Calculated properties

| Compound | Symmetry | Case | Functional | r2SCAN wavenumber of the lowest Γ-point optical phonon (negative when imaginary) [cm^-1] | Frequency of the top phonon branch at Γ at the r2SCAN level, ignoring LO-TO splitting [cm^-1] | r2SCAN frequency of the softest cell-doubling mode (imaginary shown as negative) [cm^-1] | Largest-magnitude imaginary frequency in the r2SCAN phonon spectrum (shown as negative, 0 if none) [cm^-1] | Highest phonon frequency calculated with r2SCAN [cm^-1] | r²SCAN mean phonon frequency [cm^-1] | expt. |
|---|---|---|---|---|---|---|---|---|---|---|
| Ba3FHfO8ScZr | P4mm | - | r2SCAN, harmonic | 69 | 752 | 40 | 0 | 811 | 279 | - |
| orthorhombic zinc germanium nitride | - | element: N | r2SCAN, harmonic | 131 | 785 | 97 | 0 | 822 | 415 | highest zone-centre phonon 785.9 cm⁻¹ (single crystal, polarized micro-Raman) |